[SevenNet-l3i5 (machine-learned potential)] MgPb3I8 (No. 10), neutral H in an interstitial position (H_i), 24 atoms per supercell, pure elements as reference (remark: doubtful: it includes the strain energy of another functional's geometry): formation energy = 1.59 eV
[HSEsol] Sb2SeTe2 (Cm), (010) surface, 8.4 Å film: calculated band gap = 1.39 eV [observed: bulk Sb2SeTe2 (alloy, R-3m): band gap = 0.42 eV (98 K, FTIR)]
[r2SCAN meta-GGA] Ba2SrTi3O9 (No. 6), Fe substitutional on Ti (FeTi) (site 1 of 2), 1 out of 6: net spin moment of the cell = 3.999 μB, largest spin moment on one atom = 3.321 μB
[rev-vdW-DF2] WMoTe4 (No. 187), neutral F in an interstitial position (F_i), 24 atoms per supercell, pure elements as reference: formation energy = -1.14 eV